Calculated properties

We ran DFT-PBEsol on HgSc2Zr (P4/mmm) and found that its enthalpy of formation is -0.3 eV/atom.
We ran SevenNet-l3i5 (machine-learned potential) on Hf2Ge (I4/mcm) (-1.6% biaxial strain in the (110) plane) and found that its strain-induced change in total energy is 8.251 meV atom⁻¹ and its mean biaxial stress (tension positive) is -4.389 GPa.
We ran r²SCAN+D3(BJ) on Si2HCl5 (P21/c) (at 1 GPa) and found that its lattice parameter a is 6.961 Å, its b-axis length is 12.07 Å, its c-axis length is 9.420 Å, its density is 2.055 g/cm3, its ⟨dNN⟩ is 1.894 Å and its min. Cl–1NN distance is 2.032 Å.
In the lab, Ag2O (Pn-3m) shows a volume of 17.50 Å³/atom (diffraction). When cubic Ag2O (Fd-3m, No. 227) is calculated with DFT-PBEsol, the V/N is 34 Å³/atom.
When orthorhombic VOF2 (Imm2, No. 44) (up-down-up-down spin configuration) is calculated with rev-vdW-DF2, the net magnetization is 0.0 μB/atom.
We ran PET-OMat-S (machine-learned potential) on Cr4AgHgSe8 (F-43m) and found that its V/N is 22 Å³/atom.
When monoclinic NbLaPb2O6 (C2/m, No. 12) is calculated with evGW@r²SCAN (remark: doubtful: the k-mesh, or the interpolation on it, may be too coarse), the computed direct band gap is 2.818 eV.
When tetragonal CaHF (P4/nmm, No. 129) is calculated with DFT-PBEsol, the elastic constant C33 is 121.5 GPa, the elastic constant C44 is 32.41 GPa, the isotropic Poisson ratio (VRH) is 0.253, the longitudinal wave velocity of the polycrystalline aggregate is 6.697 km s⁻¹, the transverse wave speed cT in a polycrystalline solid is 3.852 km s⁻¹ and the Debye temperature from elastic constants is 539.4 K.
When tetragonal Ru5Ta4 (I4/mmm, No. 139) is calculated with DFT-r2SCAN, the V/N is 16 Å³/atom.
When monoclinic NpLi3S4 (C2/c, No. 15) is calculated with DFT-PBEsol, the computed electronic band gap is 0.0 eV.
When trigonal Al5ZrC4 (P3m1, No. 156) is calculated with PET-OMAD-S (machine-learned potential), the enthalpy of formation is 0.1 eV/atom.
We ran DFT (LDA) on TaCuTe5 (Cmcm) and found that its computed electronic band gap is 0.0 eV.
We ran DFT-HSE06 on orthorhombic GaAl2LuN4 (Cmmm, No. 65) and found that its enthalpy of formation is -1.0 eV/atom.
When cubic Al3Np (Pm-3m, No. 221) (+3% strain applied along the [110] axis) is calculated with SevenNet-0 (machine-learned potential) (remark: not the ground state), the V/N is 19 Å³/atom.
We ran DFT-r2SCAN on triclinic Sn4CaSrO10 (P1, No. 1) and found that its enthalpy of formation is -2.2 eV/atom.
When orthorhombic Cr2Ti2CN3 (Cmm2, No. 35) (+1% strain applied along the [001] axis) is calculated with DFT-r2SCAN, the net magnetization is 0.0 μB/atom.